Simulation summary

Within HSE06@PBE, wurtzite GaP [P63mc] (+1.5% biaxial strain in the (0001) plane, other dimensions held) is found to have a calculated smallest direct gap of 1.891 eV. Experimentally, GaP (wurtzite, P63mc) has a band gap of 2.13 eV (nanostructure, 4 K).
A sheet of GaTe (on the lattice of GaSe) was studied in HSE06@PBE, where its electron affinity equals 3.4 eV.
cubic W [Fm$\bar{3}$m, No. 225] was studied in DFT-PBEsol, where its density of states within about 0.2 eV of the Fermi level equals 1.270 states/eV per atom and its mean Fermi velocity equals 4.914 10⁵ m/s.
Within MACE-MPA-0 (machine-learned potential), trigonal In$_2$NAs [P3m1, No. 156] (-0.5% equibiaxial strain in (0001)) is found to have a volume of 22 Å³/atom.
A 2D form of Re$_2$SSe$_3$ was studied in DFT-PBE, where its density of states within about 0.2 eV of the Fermi level equals 0.235 states/eV per atom.
trigonal RuMo$_2$Si$_6$ [P$\bar{3}$m1, No. 164] was studied in DFT (LDA), where its calculated band gap equals 0.0 eV.
Within hybrid DFT (HSE06), monoclinic Ge$_2$STe [Cm, No. 8] is found to have a calculated smallest direct gap of 0.835 eV.
hexagonal HfHgGa [P$\bar{6}$m2, No. 187] was studied in AM05 (remark: doubtful: it includes the strain energy of another functional's geometry), where its formation energy equals -0.2 eV/atom.
monoclinic Ga$_2$Al$_2$N$_3$P [Pm, No. 6] was studied in DFT-PBEsol, where its bulk modulus equals 152 GPa.
Within rSCAN, a 2D form of TiZrPTe$_2$ (uniaxial strain of +4.8% in the sheet plane, transverse to the shortest primitive vector, no Poisson relaxation) is found to have a work function of 5.2 eV.
Within DFT-PBE, trigonal K$_4$SbTaO$_6$ [P3, No. 143] is found to have a lattice constant a of 6.127 Å, a lattice constant c of 6.589 Å, a density of 4.303 g/cm³, a mean distance to the nearest neighbour of 2.206 Å, a shortest distance from K to its first shell of neighbours of 2.527 Å and a longest distance from K to its first shell of neighbours of 3.576 Å.
monoclinic NiN$_6$H$_{12}$O$_4$ [C2/m, No. 12] (+2.4% [010] uniaxial strain) was studied in rev-vdW-DF2, where its calculated band gap equals 1.0 eV.
Within DFT-PBE, Cu2PtNi [Cmmm] (remark: doubtful) is found to have a density of states within about 0.2 eV of the Fermi level of 1.126 states/eV per atom and a spin polarisation near the Fermi level of -33.00 %.
Within DFT-PBE, monoclinic Pb$_3$Ge$_5$ [Pm, No. 6] (remark: without LO-TO splitting) is found to have a highest zone-center phonon of 233 cm-1.
KInS2 [I-42d] was studied in HSE06@PBE, where its calculated band gap equals 2.9 eV.
rhombohedral CoNi$_2$Cu [R3m, No. 160] (-2.4% [11$\bar{2}$0] uniaxial strain) was studied in DFT-PBE, where its lattice constant a equals 2.500 Å, its lattice constant c equals 24.84 Å, its density equals 9.044 g/cm³, its mean distance to the nearest neighbour equals 2.437 Å, its shortest distance from Ni to its first shell of neighbours equals 2.437 Å and its longest distance from Ni to its first shell of neighbours equals 2.541 Å.